Q: What does HSE06 give for ordered Hg₀.₂₅Zn₀.₇₅S₀.₂₅Se₀.₇₅ (space group Cm)?
A: The unit-cell parameter a is 13.48 angstrom, the lattice parameter b is 4.049 angstrom, the cell length c is 7.062 angstrom, the D_calc is 5.823 g cm⁻³, the mean NN distance is 2.439 angstrom and the angle between the a and c axes of the conventional cell is 100.0 degrees.

Task: estimate the r²SCAN result for ZnCdSe2 (space group Cm) (at 1 GPa).
Answer: unit-cell parameter a 13.72 angstrom, lattice parameter b 4.121 angstrom, cell length c 7.228 angstrom, D_calc 5.535 g cm⁻³, mean NN distance 2.490 angstrom and average distance from the Zn site to its 4 nearest neighbors 2.454 angstrom

Task: estimate the r²SCAN result for ordered InP₀.₈Sb₀.₂ (space group I4̄m2).
Answer: unit-cell parameter a 4.271 angstrom, cell length c 30.12 angstrom, D_calc 4.954 g cm⁻³ and mean NN distance 2.596 angstrom

Task: estimate the r²SCAN result for CdNi₄Yb (space group F4̄3m).
Answer: unit-cell parameter a 6.930 angstrom, D_calc 10.38 g cm⁻³, mean NN distance 2.581 angstrom, distance from ytterbium to the closest atom in its first coordination shell 2.874 angstrom and longest Yb–neighbour distance in the first coordination sphere 3.001 angstrom
Measurements on CdNi4Yb (F-43m) find a = 6.983 Å.

Task: estimate the r²SCAN result for CoIrRuNb (space group Pmmm) (ε_biax = +1.6% in the (001) plane).
Answer: unit-cell parameter a 3.823 angstrom, lattice parameter b 3.854 angstrom, cell length c 3.798 angstrom, D_calc 13.21 g cm⁻³, mean NN distance 2.695 angstrom and distance from niobium to the closest atom in its first coordination shell 2.695 angstrom

Task: estimate the r²SCAN result for Zn₄AsPN₆ (space group Cm) (ε_biax = +2% in the (010) plane).
Answer: unit-cell parameter a 5.621 angstrom, lattice parameter b 9.335 angstrom, cell length c 5.147 angstrom, D_calc 5.552 g cm⁻³, mean NN distance 1.805 angstrom and distance from phosphorus to the closest atom in its first coordination shell 1.626 angstrom

Task: estimate the PBEsol result for AlAg₂ (space group Cmcm).
Answer: unit-cell parameter a 8.673 angstrom, lattice parameter b 4.850 angstrom, cell length c 4.583 angstrom, D_calc 8.363 g cm⁻³, mean NN distance 2.754 angstrom and mean Ag–neighbor distance (12 nearest neighbors) 2.841 angstrom
In experiments on AlAg2 (Mg type (hP2), P63/mmc), the density is 8.12 g/cm³.

Task: estimate the HSE06 result for Ca₂SrBaSb₂O (space group I4mm) (ε_biax = -1.2% in the (001) plane).
Answer: unit-cell parameter a 4.779 angstrom, cell length c 17.64 angstrom, D_calc 4.654 g cm⁻³, mean NN distance 2.804 angstrom, distance from calcium to the closest atom in its first coordination shell 2.395 angstrom and longest Ca–neighbour distance in the first coordination sphere 2.395 angstrom

Task: estimate the r²SCAN result for CoCa₃C₄ (space group C2/m) (ε_biax = +1% in the (100) plane).
Answer: unit-cell parameter a 15.07 angstrom, lattice parameter b 3.623 angstrom, cell length c 4.658 angstrom, D_calc 3.058 g cm⁻³, mean NN distance 1.835 angstrom and distance from cobalt to the closest atom in its first coordination shell 1.801 angstrom

Task: estimate the r²SCAN result for Ru₂Mo₂CN (space group Pm).
Answer: unit-cell parameter a 4.919 angstrom, lattice parameter b 2.905 angstrom, cell length c 5.120 angstrom, D_calc 10.11 g cm⁻³, mean NN distance 2.092 angstrom and angle between the a and c axes of the conventional cell 109.4 degrees

Q: What does HSE06 give for CdPb₃Se₃Te (space group R3m)?
A: The unit-cell parameter a is 4.338 angstrom, the cell length c is 42.50 angstrom, the D_calc is 7.903 g cm⁻³ and the mean NN distance is 3.030 angstrom.

Q: What does HSE06 give for ordered PbSe₀.₅Te₀.₅ (space group Pmm2)?
A: The unit-cell parameter a is 4.480 angstrom, the lattice parameter b is 6.357 angstrom, the cell length c is 4.580 angstrom, the D_calc is 7.904 g cm⁻³, the mean NN distance is 3.059 angstrom and the distance from lead to the closest atom in its first coordination shell is 2.964 angstrom.

Q: What does r²SCAN give for GeSi3C3Sn (space group R3m)?
A: The unit-cell parameter a is 3.370 angstrom, the cell length c is 34.24 angstrom, the D_calc is 4.609 g cm⁻³ and the mean NN distance is 1.986 angstrom.

Task: estimate the r2SCAN+D3(BJ) result for VClBr₃ (space group Pmn2₁).
Answer: unit-cell parameter a 7.795 angstrom, lattice parameter b 6.550 angstrom, cell length c 6.387 angstrom, D_calc 3.321 g cm⁻³, mean NN distance 2.224 angstrom and distance from vanadium to the closest atom in its first coordination shell 2.138 angstrom

Q: What does r²SCAN give for Si₇C (space group Pmm2) (ε_[010] = +2.4%, uniaxial)?
A: The unit-cell parameter a is 3.623 angstrom, the lattice parameter b is 7.528 angstrom, the cell length c is 5.123 angstrom, the D_calc is 2.479 g cm⁻³, the mean NN distance is 2.147 angstrom and the distance from silicon to the closest atom in its first coordination shell is 1.949 angstrom.

Task: estimate the r²SCAN result for Mo₃Zr₃C₄ (space group C2).
Answer: unit-cell parameter a 9.473 angstrom, lattice parameter b 5.513 angstrom, cell length c 6.011 angstrom, D_calc 7.582 g cm⁻³, mean NN distance 2.158 angstrom and angle between the a and c axes of the conventional cell 121.7 degrees

Task: estimate the r²SCAN result for zincblende CdTe (ε_biax = -1% in the (111) plane).
Answer: unit-cell parameter a 6.533 angstrom, D_calc 5.719 g cm⁻³, mean NN distance 2.827 angstrom, distance from tellurium to the closest atom in its first coordination shell 2.827 angstrom, longest Te–neighbour distance in the first coordination sphere 2.835 angstrom and perpendicular strain ε⊥ along the (111) normal 0.817 %
In the lab, unstrained CdTe (F-43m) shows a = 6.482 Å. In the lab, unstrained CdTe (cubic, F-43m) shows a density of 5.87 g/cm³ (300 K).

Q: What does r²SCAN give for thortveitite (Sc₂Si₂O₇) (space group C2/m) (ε_biax = +1.5% in the (100) plane)?
A: The unit-cell parameter a is 6.450 angstrom, the lattice parameter b is 8.627 angstrom, the cell length c is 4.759 angstrom, the D_calc is 3.328 g cm⁻³, the mean NN distance is 1.714 angstrom and the distance from oxygen to the closest atom in its first coordination shell is 1.611 angstrom.
Measurements on Sc2Si2O7 (C2/m) find a = 6.505, b = 8.501, c = 4.68 Å (295 K, powder X-ray diffraction, on the paper's own axes). Measurements on unstrained Sc2Si2O7 (C2/m) find a density of 3.39 g/cm³.

Task: estimate the r²SCAN result for InAl3N2As2 (space group P3m1).
Answer: unit-cell parameter a 3.660 angstrom, cell length c 12.00 angstrom, D_calc 4.456 g cm⁻³ and mean NN distance 2.074 angstrom

Task: estimate the r²SCAN result for Ru₂LaSi₂N (space group I4/mmm).
Answer: unit-cell parameter a 4.100 angstrom, cell length c 11.44 angstrom, D_calc 7.102 g cm⁻³, mean NN distance 2.130 angstrom and mean nearest-neighbour distance of Si 1.736 angstrom

Task: estimate the PBEsol result for Ba2Bi3 (space group Immm).
Answer: unit-cell parameter a 4.767 angstrom, lattice parameter b 7.815 angstrom, cell length c 10.08 angstrom, D_calc 7.975 g cm⁻³ and mean NN distance 3.396 angstrom
As measured, it has a = 4.819, b = 7.989, c = 9.982 Å (293 K, diffraction, on the paper's own axes).

Task: estimate the r²SCAN result for AlAuS₂ (space group R3̄m) (ε_biax = +2% in the (0001) plane).
Answer: unit-cell parameter a 3.608 angstrom, cell length c 21.29 angstrom, D_calc 5.982 g cm⁻³, mean NN distance 2.330 angstrom, distance from aluminum to the closest atom in its first coordination shell 2.430 angstrom and longest Al–neighbour distance in the first coordination sphere 2.430 angstrom

Task: estimate the PBEsol result for L-Mg₂NF (ε_biax = +1% in the (110) plane).
Answer: unit-cell parameter a 4.195 angstrom, cell length c 10.12 angstrom, D_calc 3.046 g cm⁻³, mean NN distance 2.131 angstrom, distance from magnesium to the closest atom in its first coordination shell 2.131 angstrom and longest Mg–neighbour distance in the first coordination sphere 2.150 angstrom
Experimentally, unstrained Mg2NF (tetragonal, I41/amd) has a = 4.186, c = 10.042 Å (powder X-ray diffraction) and a density of 3.07 g/cm³ (X-ray density, powder X-ray diffraction).

Task: estimate the PBEsol result for ordered Ba₀.₇₅Sr₀.₂₅HfO₃ (space group Amm2) (ε_biax = +3.6% in the (001) plane).
Answer: unit-cell parameter a 8.547 angstrom, lattice parameter b 8.550 angstrom, cell length c 8.148 angstrom, D_calc 7.839 g cm⁻³, mean NN distance 2.243 angstrom and distance from oxygen to the closest atom in its first coordination shell 2.044 angstrom